DFT results

Calculations on the magnesium cadmium zinc oxide MgCdZnO<sub>3</sub> in #156 (+1% biaxial strain in the (0001) plane) with PBEsol (remark: doubtful: the gap is so narrow that the bands may be crossed or inverted) yield a computed bandgap of 0.1 eV.

Calculations on Mo<sub>2</sub>Se<sub>3</sub>Te in #156 (+1.6% biaxial strain in the (0001) plane) with PBE+D3(BJ) yield a computed bandgap of 0.5 eV. Measurements on Mo2Se3Te (alloy, P63/mmc) find an optical gap of 1.42 eV (1 layer, photoluminescence peak).

Calculations on SnMgP<sub>2</sub>C<sub>2</sub> in #25 with r²SCAN yield a computed bandgap of 0.0 eV.

With rSCAN, we obtain for Al<sub>4</sub>P<sub>3</sub>As in #121 (-0.5% biaxial strain in the (001) plane) a computed bandgap of 1.7 eV.

With PBEsol, we obtain for a 2D slab of MoWS<sub>2</sub>Se<sub>2</sub> (+0.8% biaxial strain in its plane) a computed bandgap of 1.5 eV.

With PBEsol, we obtain for Yb in Im-3m a computed bandgap of 0.0 eV. As measured, Yb (Fm-3m) has a band gap of 0 eV (a metal, no gap).

Calculations on Ruddlesden-Popper Mo<sub>2</sub>Sr<sub>3</sub>O<sub>7</sub> with PBE yield a computed bandgap of 0.0 eV.

Calculations on the indium gallium aluminum nitride In<sub>3</sub>GaAl<sub>2</sub>N<sub>6</sub> in #8 (+2% biaxial strain in the (100) plane) with PBE yield a computed bandgap of 0.8 eV.

With revPBE, we obtain for rock-salt sodium fluoride a computed bandgap of 6.3 eV. Experiment gives it a band gap of 11.5 eV (approximate value).

With r²SCAN, we obtain for a 2D slab of CrPCl (+3% uniaxial strain in its plane, at right angles to a shortest lattice vector) a computed bandgap of 1.2 eV.

Calculations on intermetallic MnFePdNi<sub>5</sub> in #25 with BLYP yield a computed bandgap of 0.0 eV.

With WC, we obtain for the scandium aluminum nitride ScAlN<sub>2</sub> in #123 a computed bandgap of 0.7 eV.

Calculations on the indium gallium aluminum phosphide InGaAlP<sub>3</sub> in #44 with LDA yield a computed bandgap of 1.4 eV.

Calculations on manganese selenophosphate (MnPSe<sub>3</sub>) in #148 with HSE06 yield a computed bandgap of 2.1 eV. When it is measured, the band gap is 2.27 eV (rhombohedral van der Waals layered, optical absorption).

With LDA, we obtain for Hg<sub>2</sub>ClI in #107 (+3% uniaxial strain along [110]) a computed bandgap of 1.3 eV.

With PBE, we obtain for LaPO4 in Cmcm a computed bandgap of 4.2 eV. When LaPO4 (P21/c) is measured, the band gap is 8.7 eV.

With GW (G0W0 from PBE), we obtain for ZrSi<sub>2</sub>O<sub>6</sub> in #5 a computed bandgap of 7.5 eV.

Calculations on Ga<sub>3</sub>PAs<sub>2</sub> in #44 (+2.25% shear strain between [010] and [100]) with HSE06@PBE yield a computed bandgap of 1.7 eV.

With PBE, we obtain for rutile nickelous fluoride in #136 (+1.6% biaxial strain in the (001) plane) a computed bandgap of 1.3 eV. Experimentally, unstrained NiF2 (P42/mnm) has a band gap of 9.0 eV.

Calculations on hexagonal Gd2O2S in P-3m1 (on the lattice of Nd2O2S) with PBEsol yield a computed bandgap of 1.9 eV. When unstrained Gd2O2S (P-3m1) is measured, the optical gap is 4.6 eV (roughly, at an unstated temperature).

With HSE06+D3(BJ), we obtain for the magnesium cadmium mercury selenide MgCdHg<sub>3</sub>Se<sub>5</sub> in #44 a computed bandgap of 0.8 eV.

With LDA, we obtain for the sodium molybdenum oxide NaMoO<sub>3</sub> in #167 (-0.5% biaxial strain in the (0001) plane) a computed bandgap of 0.0 eV.

With rev-vdW-DF2, we obtain for ZrSSe in P63mc (on the lattice of MoSSe) a computed bandgap of 0.0 eV. In experiments on unstrained ZrSSe (alloy, P-3m1), the band gap is 1.32 eV (optical absorption).

Calculations on the molybdenum tin telluride Mo<sub>3</sub>SnTe<sub>8</sub> in #187 with rev-vdW-DF2 yield a computed bandgap of 0.0 eV.

Calculations on the hafnium zirconium titanium nitride HfZrTiN<sub>3</sub> in #44 (-3% biaxial strain in the (001) plane) with PBE yield a computed bandgap of 0.0 eV.

Calculations on SD-Li<sub>2</sub>PNO<sub>2</sub> with PBE yield a computed bandgap of 5.9 eV.

With LDA, we obtain for GaMgB<sub>2</sub>C<sub>2</sub> in #25 a computed bandgap of 0.0 eV.

Calculations on Al<sub>5</sub>P<sub>4</sub>As in #82 (-2.4% uniaxial strain along [001]) with HSE06@PBE yield a computed bandgap of 2.0 eV.

Calculations on AgTe<sub>2</sub>Se in #139 (-4.5% uniaxial strain along [001]) with PBEsol yield a computed bandgap of 0.0 eV.

Calculations on lead ferrotantalate (Pb<sub>2</sub>FeTaO<sub>6</sub>) in #225 (+3% uniaxial strain along [111]) with r2SCAN0 (remark: not the ground state) yield a computed bandgap of 4.1 eV.

With HSE06@PBE, we obtain for LaLuF6 in P2/m (+2.4% uniaxial strain along [010]) (remark: doubtful: the result may have an error that comes from the set-up or the analysis) a computed bandgap of 11.0 eV.

Calculations on 3R-WS2 in R3m (-2.25% biaxial strain in the (0001) plane, other dimensions held) with GFN1-xTB (tight binding) yield a computed bandgap of 1.8 eV. When unstrained WS2 (3R, R3m) is measured, the optical gap is 2.07 eV.